DFT results

DD-RSH-CAM gives ScGa2AlN4 (scandium gallium aluminum nitride) [P3m1, no. 156] (-4.5% (0001) biaxial strain) a calculated minimum direct band gap of 4.276 eV.
HSE predicts that stannite Cu2CdSiTe4 [I-42m, no. 121] (uniaxial strain ε = -3% along [100]) has a calculated minimum direct band gap of 1.275 eV, a ΔE vs. the undeformed cell of 3.223 meV/atom and a σ (uniaxial, tension positive) of -1.180 GPa.
HSE predicts that Cd3SnSe4 [I-42m] (-1% uniaxial strain along [100]) has a calculated minimum direct band gap of 2.144 eV, a ΔE vs. the undeformed cell of 0.179 meV/atom and a σ (uniaxial, tension positive) of -0.180 GPa.
PBEsol+D3(BJ) gives RbZn2BO3Cl2 [R32] (at 1.5 GPa) a calculated minimum direct band gap of 4.254 eV.
HSE06+D3(BJ) predicts that Bi2S2Se [R-3m, no. 166] (uniaxial strain ε = +1.6% along [1-100]) has a calculated minimum direct band gap of 1.168 eV, a ΔE vs. the undeformed cell of 1.456 meV/atom and a σ (uniaxial, tension positive) of 1.155 GPa.
r²SCAN predicts that 2H-silicon (-1.5% (10-10) biaxial strain) has a calculated minimum direct band gap of 1.180 eV. In experiments on unstrained Si (phase not stated), the smallest direct gap is 3.4 eV (4.2 K, at Γ point).
HSE gives MgCd2HgS4 (magnesium cadmium mercury sulfide) [Amm2, no. 38] a calculated minimum direct band gap of 1.905 eV.
HSE03 predicts that ordered GaTe0.5Se0.5 [R3m, no. 160] (+3% biaxial strain in (0001), no Poisson relaxation) has a calculated minimum direct band gap of 0.860 eV. Experiment gives GaTe0.5Se0.5 (alloy, monoclinic, C2/m) a band gap of 1.8 eV (nanostructure, photoluminescence).
HSE12s predicts that BaPO3 [Fm-3m, no. 225] has a calculated minimum direct band gap of 3.290 eV.
HSE12s gives Cd3Zn2Se2Te3 [Imm2, no. 44] a calculated minimum direct band gap of 1.565 eV.
DD-RSH-CAM gives Ga3AlAs4 [Amm2] a calculated minimum direct band gap of 1.655 eV. In experiments on Ga0.75Al0.25As (alloy, F-43m), the band gap is 1.81 eV (film, 300 K, direct, reflectivity).
HSE predicts that KSnS3 [P-1] has a calculated minimum direct band gap of 2.688 eV.
SCAN gives fluorite thorium dioxide (pressurized to 9 GPa) a calculated minimum direct band gap of 5.006 eV. In experiments on ThO2 (Fm-3m) at ambient pressure, the band gap is 5.75 eV.
MN12-SX gives antimony trisulfide [R-3m, no. 166] a calculated minimum direct band gap of 0.999 eV. When Sb2S3 (Pnma) is measured, the smallest direct gap is 1.72 eV (single crystal, direct, optical absorption).
HSE gives zinc-blende ZnS (-2% (110) biaxial strain) a calculated minimum direct band gap of 3.402 eV. As measured, unstrained ZnS (zincblende, F-43m) has a band gap of 3.8 eV (direct).
PBE0-1/3 gives boron nitride [F-43m, no. 216] (-1.5% strain along [111], no Poisson relaxation) a calculated minimum direct band gap of 12.07 eV. In experiments on BN (hexagonal (layered), P63/mmc), the smallest direct gap is 6.42 eV (film, 300 K, photocurrent excitation spectroscopy).
HSE gives thallium hexafluoroantimonate [C2/m, no. 12] a calculated minimum direct band gap of 5.544 eV.
PBEsol0 predicts that the Ti-Au-Al compound TiAuAl [F-43m, no. 216] has a calculated minimum direct band gap of 1.911 eV.
GW (G0W0 from PBE) gives CdZn2S3 (cadmium zinc sulfide) [P3m1, no. 156] a calculated minimum direct band gap of 2.430 eV.
HSE predicts that SnPS3 [R-3, no. 148] (uniaxial strain ε = -3% along [11-20]) (remark: doubtful: the cells may differ in a second way, such as a distortion that only some of them made, so their differences needn't come from the stated change) has a calculated minimum direct band gap of 2.248 eV.
sX-LDA gives InGa2Al3P6 (indium gallium aluminum phosphide) [P-4m2, no. 115] a calculated minimum direct band gap of 1.905 eV.
HSE06+D3(BJ) gives Sc2SnSi3O11 [P1] a calculated minimum direct band gap of 5.451 eV, a hole eff. mass (directional harmonic avg.) of 5.026 m₀, an arithmetic mean of the Voigt and Reuss shear moduli of 30.09 GPa, an E_Hill of 74.83 GPa and a Voigt-Reuss-Hill Poisson ratio ν_VRH of 0.243.
HSE gives Hg2SnSiP4 [I-4, no. 82] a calculated minimum direct band gap of 1.173 eV.
B3PW91 gives Rb3BAs2 [C2/c, no. 15] (sheared by +3.6% between the [001] and [010] axes) a calculated minimum direct band gap of 2.894 eV.